Computed values

When MgScAu<sub>2</sub> [P4/mmm, tetragonal] is calculated with GGA-PBEsol, the bulk modulus B is 97 GPa.

When NbRuIrCo [Pmmm] (+0.8% biaxial strain in the (001) plane) is calculated with HSE, the DOS within ~0.2 eV of E<sub>F</sub> is 0.470 states/eV per atom, the Fermi-surface average of v<sub>F</sub> is 5.901 10⁵ m/s, the strain energy per atom is 2.844 meV/atom and the mean in-plane normal stress in the tension-positive convention is 4.167 GPa.

When InBNAs [Amm2, orthorhombic] is calculated with r2SCAN+rVV10, the atomic volume is 19.4 Å^3/atom.

When Ta<sub>3</sub>MoGe<sub>2</sub>C<sub>2</sub> [P3m1, trigonal] is calculated with r2SCAN+SOC, the enthalpy of formation is -0.44 eV/atom.

We ran PET-OMAD-S (machine-learned potential) on InLaAg<sub>2</sub> [Fm-3m, cubic] and found that its enthalpy of formation is -0.31 eV/atom.

We ran PET-OMAD-S (machine-learned potential) on AgBiF<sub>4</sub> [P4/mmm, tetragonal] and found that its G<sub>VRH</sub> is 23.44 GPa, its Hill-averaged Young's modulus is 63.93 GPa, its stiffness matrix element C11 is 135.6 GPa, its stiffness matrix element C12 is 67.07 GPa, its stiffness matrix element C13 is 52.19 GPa and its stiffness matrix element C33 is 101.5 GPa.

We ran GGA-PBEsol on Sc2InAlN4 [Cm] and found that its electron effective mass m* is 0.53 m₀.

We ran HSE on BeZnSi2As4 [I-4] (remark: doubtful) and found that its electron effective mass m* is 0.39 m₀.

When TiNbO4 [Cmmm] is calculated with GGA-PBEsol (remark: without LO-TO splitting), the highest phonon wavenumber at q = 0 (without LO–TO splitting) is 659 cm-1.

We ran DFT-LDA on Sb<sub>3</sub>AlN<sub>3</sub>P [P3m1, trigonal] (remark: doubtful: it relaxed to a cell whose proportions differ from the given one's by over 8%; without LO-TO splitting) and found that its highest phonon wavenumber at q = 0 (without LO–TO splitting) is 630 cm-1.

We ran r²SCAN on AlLaAg<sub>2</sub> [R-3m, rhombohedral] and found that its Debye temperature (elastic) is 220.5 K.

When KCo<sub>2</sub>P<sub>2</sub> [I4/mmm, tetragonal] is calculated with r2SCAN+rVV10, the calculated band-gap energy is 0.00 eV.

We ran PET-OMAD-S (machine-learned potential) on FeNi<sub>3</sub>Al<sub>4</sub> [P4/mmm, tetragonal] ((100) in-plane biaxial strain of -2.4%) and found that its atomic volume is 11.5 Å^3/atom.

We ran r²SCAN on SrCuZn2In [Imm2] and found that its DOS within ~0.2 eV of E<sub>F</sub> is 0.498 states/eV per atom, its direction-averaged ω<sub>p</sub> is 6.005 eV and its ρ × λ (directional average) is 11.20 10⁻¹⁶ Ω m².

When PdFeOTe [P4/nmm] is calculated with GGA-PBEsol, the wavenumber of the lowest-lying optical phonon at the Brillouin zone centre (negative if imaginary) is 35.12 cm-1.

When Mo<sub>3</sub>TiC<sub>2</sub>Ge<sub>2</sub> [P3m1, trigonal] is calculated with PET-OMat-S (machine-learned potential), the enthalpy of formation is -0.34 eV/atom.

We ran r²SCAN on SrPbCl<sub>4</sub> [P4/mmm, tetragonal] and found that its length of lattice vector a is 4.948 Å, its length of lattice vector c is 6.997 Å, its ρ is 4.232 g/cc, its avg. NN distance r<sub>NN</sub> is 3.028 Å and its avg. distance from Cl to its 4 NNs is 3.030 Å.

We ran r²SCAN on AgPbTeF [P4/nmm, tetragonal] (under 6 GPa) and found that its wavenumber of the lowest-lying optical phonon at the Brillouin zone centre (negative if imaginary) is 47.94 cm-1, its average high-frequency dielectric constant is 10.24 and its long-wavelength index of refraction (isotropic average) is 3.201.

We ran HSE on FrLaO<sub>2</sub> [P6<sub>3</sub>/mmc, hexagonal] and found that its calculated direct gap E<sub>g</sub>,dir is 4.132 eV.

We ran optB88-vdW on aluminum trihydride [Immm, orthorhombic] and found that its atomic volume is 9.2 Å^3/atom. As measured, AlH3 (Pnnm) has a volume of 9.52 Å³/atom (293 K, diffraction).

When Ag2ZnSiTe4 [I-4] is calculated with r²SCAN (remark: doubtful), the average high-frequency dielectric constant is 9.225 and the long-wavelength index of refraction (isotropic average) is 3.037.

We ran r²SCAN on V<sub>2</sub>SiMoC<sub>4</sub> [P3m1, trigonal] ((0001) in-plane biaxial strain of -0.5%) and found that its out-of-plane strain ε<sub>⊥</sub> for the (0001) orientation is 0.473 %.

We ran optB88-vdW on Hg<sub>2</sub>GeSiAs<sub>4</sub> [I-4, tetragonal] (ε_[001] = +2%, uniaxial) and found that its atomic volume is 25.8 Å^3/atom.

When AgLaRu<sub>2</sub>Ge<sub>2</sub> [P4mm, tetragonal] is calculated with GGA-PBEsol, the ρ<sub>0λ</sub> within the basal plane is 28.34 10⁻¹⁶ Ω m², the out-of-plane (c-axis) ρλ product is 67.58 10⁻¹⁶ Ω m² and the Voigt-Reuss-Hill Poisson ratio ν<sub>VRH</sub> is 0.384.